PBE+D3(BJ) run on B6N5As in Cm finished: mean atomic volume = 11.5 Å3/atom
Stillinger-Weber (force field) run on Cd5ZnS6 in R3, -3% biaxial strain in the (0001) plane finished: mean atomic volume = 22.9 Å3/atom
PW91 run on PtNi3Cu2Al4 in P3m1, +1% biaxial strain in the (10-10) plane finished: mean atomic volume = 14.3 Å3/atom
DFT-LDA run on tantalum nickel sulfide in Cmcm finished: mean atomic volume = 18.0 Å3/atom
DFT (PBEsol) run on Ge3SeTe2 in P-3m1 finished: mean atomic volume = 24.2 Å3/atom
r2SCAN meta-GGA run on TaW3Mo2 in Cm, -2% uniaxial strain along [010] finished: mean atomic volume = 16.0 Å3/atom
PET-OMat-S (machine-learned potential) run on MnFe3Pt2Pd2 in Pmmm finished: mean atomic volume = 14.1 Å3/atom
SevenNet-0 (machine-learned potential) run on Li4NiF7 in F-43m finished: mean atomic volume = 12.6 Å3/atom
PET-OMat-S (machine-learned potential) run on CoAgAl2 in P4/mmm finished: mean atomic volume = 14.1 Å3/atom
MACE-MPA-0 (machine-learned potential) run on Sc2PbS4 in Pnma, +3% uniaxial strain along [001] finished: mean atomic volume = 22.1 Å3/atom; vs expt.: unstrained Sc2PbS4 (Pnma): volume 21.40 Å³/atom (diffraction)
DFT (PBEsol) run on TaNb2N3 in Amm2, [100] axis strained uniaxially by -0.75% finished: mean atomic volume = 10.6 Å3/atom
PET-OMAD-S (machine-learned potential) run on MoVN2 in P4/mmm, at 5 GPa finished: mean atomic volume = 9.1 Å3/atom